When Ta (bcc, Im-3m) at ambient pressure is measured, the resistivity is 13 μΩ cm (bulk). DFT-r2SCAN gives Ta (space group Im-3m) (at 3 GPa) an intrinsic resistivity at 300 K of 13.4 μΩ·cm.

DFT-PBEsol gives CuPt (space group #187) an intrinsic resistivity at 300 K of 4.2 μΩ·cm.

DFT-PBEsol gives HfRuPdSi₂ (space group #119) (at the lattice parameters of HfRuNiSi₂) an intrinsic resistivity at 300 K of 14.4 μΩ·cm.

As measured, Ti2AlN (P63/mmc) has a resistivity of 25 μΩ cm (300 K, residual resistivity ratio 8.6). DFT-PBEsol predicts that Ti₂AlN MAX phase has an intrinsic resistivity at 300 K of 18.1 μΩ·cm.

DFT-r2SCAN predicts that B2 TiRu has an intrinsic resistivity at 300 K of 5.3 μΩ·cm.

DFT-PBEsol gives CsCl-type ScCd (remark: doubtful) an intrinsic resistivity at 300 K of 21.9 μΩ·cm.

DFT-PBEsol gives InAuPdSb (space group #156) an intrinsic resistivity at 300 K of 15.0 μΩ·cm.

DFT-PBEsol gives TaNbMoC₂ (space group #160) an intrinsic resistivity at 300 K of 23.5 μΩ·cm.

In the lab, YB2 (P6/mmm) at ambient pressure shows a resistivity of 39 μΩ cm (298 K). DFT-PBEsol gives AlB2-type YB₂ (P = 12 GPa) an intrinsic resistivity at 300 K of 11.5 μΩ·cm.

Experimentally, Pt (Fm-3m) has a resistivity of 9.83 μΩ cm (fcc, 293 K). DFT-r2SCAN predicts that Pt (remark: doubtful) has an intrinsic resistivity at 300 K of 10.5 μΩ·cm.

DFT-r2SCAN gives RuCu (space group #187) an intrinsic resistivity at 300 K of 16.0 μΩ·cm.

DFT-r2SCAN gives TaVN₂ (space group #187) an intrinsic resistivity at 300 K of 26.8 μΩ·cm.

DFT-PBEsol predicts that cubic Laves phase YRh₂ has an intrinsic resistivity at 300 K of 25.1 μΩ·cm.

Measurements on HfC (Fm-3m) find a resistivity of 39 μΩ cm (298 K). DFT-PBEsol predicts that rock-salt HfC has an intrinsic resistivity at 300 K of 13.4 μΩ·cm.

Experimentally, HfN (Fm-3m) has a resistivity of 33 μΩ cm (fcc). DFT-PBEsol gives B1 HfN (remark: doubtful) an intrinsic resistivity at 300 K of 11.2 μΩ·cm.

When NiSi2 (Fm-3m) is measured, the resistivity is 50 μΩ cm (295 K). DFT-PBEsol gives CaF2-type NiSi₂ an intrinsic resistivity at 300 K of 11.1 μΩ·cm.